Calculated properties

Within r2SCAN+U, CaTiO2 (P-6m2, No. 187) is found to have an average volume per atom of 11.6 Å^3/atom.

Ca5Ta4O15 (P-3c1) was studied in r2SCANh, where its average volume per atom equals 12.5 Å^3/atom.

Within r²SCAN, Hf2Zr2CuAu (P4/mmm) is found to have an average volume per atom of 19.8 Å^3/atom.

Ti2Co2SnTe (P-4m2) was studied in r2SCAN+rVV10, where its average volume per atom equals 16.6 Å^3/atom.

InSnF6 (R-3, No. 148) was studied in r²SCAN, where its average volume per atom equals 16.7 Å^3/atom.

K2SiN2 (I-42d, No. 122) was studied in r²SCAN, where its average volume per atom equals 16.0 Å^3/atom.

GeSiB2As4O13 (P1) was studied in r2SCAN0, where its average volume per atom equals 15.8 Å^3/atom.

LiAl2NbN4 (Pmn21, No. 31) was studied in r²SCAN, where its average volume per atom equals 11.4 Å^3/atom.

MgNiF6 (R-3) was studied in r²SCAN, where its average volume per atom equals 11.0 Å^3/atom.

Within r2SCAN+rVV10, W6B2Se6S9 (P31m, No. 157) is found to have an average volume per atom of 19.2 Å^3/atom.

Within r2SCAN+U, MoBO3 (P63/m, No. 176) is found to have an average volume per atom of 11.7 Å^3/atom.

Experiment gives Fe2O3 (R-3c) a volume of 10.09 Å³/atom (diffraction). Within r2SCAN+U, ferric oxide (C2/c, No. 15) is found to have an average volume per atom of 11.1 Å^3/atom.

HgGaAlGeAs4 (P222) was studied in r²SCAN, where its average volume per atom equals 24.1 Å^3/atom.

Li2PrGaS4 (I-42m) was studied in r²SCAN, where its average volume per atom equals 19.7 Å^3/atom.

ScBr2Cl (C2/m) was studied in r2SCAN+D4, where its average volume per atom equals 28.9 Å^3/atom.

Within r²SCAN, Mo2Tc2C (R-3m, No. 166) is found to have an average volume per atom of 13.3 Å^3/atom.

Within r2SCAN+rVV10, KCu2VTe4 (Ama2) is found to have an average volume per atom of 28.9 Å^3/atom.

Within r²SCAN, Lu2ScAl5O12 (I41/acd, No. 142) is found to have an average volume per atom of 10.3 Å^3/atom.

BeScAlTiO6 (P21/c, No. 14) was studied in r²SCAN, where its average volume per atom equals 9.7 Å^3/atom.

Measurements on ZrSnF6 (P2/c) find a volume of 13.83 Å³/atom (295 K, diffraction). Within r2SCAN+rVV10, ZrSnF6 (R-3) is found to have an average volume per atom of 16.5 Å^3/atom.

Within r²SCAN, AlOs2O6 (P42/mnm, No. 136) is found to have an average volume per atom of 10.0 Å^3/atom.

Within r2SCAN+U, Fe2Ga2As2O9 (Pbam, No. 55) is found to have an average volume per atom of 12.4 Å^3/atom.

As measured, Co2P (Pnma) has a volume of 10.92 Å³/atom (diffraction). Within GGA-PBEsol, dicobalt phosphide (Fm-3m, No. 225) is found to have an average volume per atom of 11.0 Å^3/atom.

Sm3O3(AsO4) (P21/c, No. 14) was studied in r²SCAN, where its average volume per atom equals 14.4 Å^3/atom.

Experimentally, WS2 (P63/mmc) has a volume of 17.68 Å³/atom (diffraction). Within r2SCAN+rVV10, tungstenite (tungsten disulfide) (P63/mmc, No. 194) is found to have an average volume per atom of 18.3 Å^3/atom.

TlCuO (Cmcm, No. 63) was studied in r2SCAN+U, where its average volume per atom equals 23.6 Å^3/atom.

CuCdBeGaTe4 (I-4, No. 82) was studied in r2SCAN+rVV10, where its average volume per atom equals 27.3 Å^3/atom.

Within r²SCAN, SmReCo (Cmcm, No. 63) is found to have an average volume per atom of 17.8 Å^3/atom.

Within r²SCAN, half-Heusler TiFeSb is found to have an average volume per atom of 18.0 Å^3/atom.

PbSb3OSe3SF (C2/m, No. 12) was studied in HSE06+D3, where its average volume per atom equals 22.5 Å^3/atom.

HfTi2O6 (Pbcn, No. 60) was studied in r²SCAN, where its average volume per atom equals 10.5 Å^3/atom.

Within r²SCAN, MgV2B6 (P6/mmm, No. 191) is found to have an average volume per atom of 8.3 Å^3/atom.